Calculated properties

Calculations on thortveitite-type indium disilicate (-3% (010) biaxial strain) with DD-RSH-CAM yield a computed direct band gap of 6.671 eV.
With DFT-HSE06, we obtain for tetragonal CdPb₅Se₃S₃ (space group P4/mmm) a computed direct band gap of 0.768 eV and a mh* (harmonic average over directions) of 0.142 m0.
With M08-SO, we obtain for SrCuSF (space group P4/nmm) (-3.6% uniaxial strain along [001], other dimensions held) a computed direct band gap of 5.604 eV and a 50th-percentile optical transition energy of 10.74 eV. Experimentally, unstrained SrCuSF (P4/nmm) has a band gap of 3.1 eV.
Calculations on monoclinic CaSrBa₂Li₄P₄ (space group C2/m) (+1.5% [100] uniaxial strain) with DFT-HSE06 yield a computed direct band gap of 1.682 eV, a strain energy per atom of 0.927 meV atom⁻¹ and a stress along the uniaxial loading direction (positive for tension) of 0.941 GPa.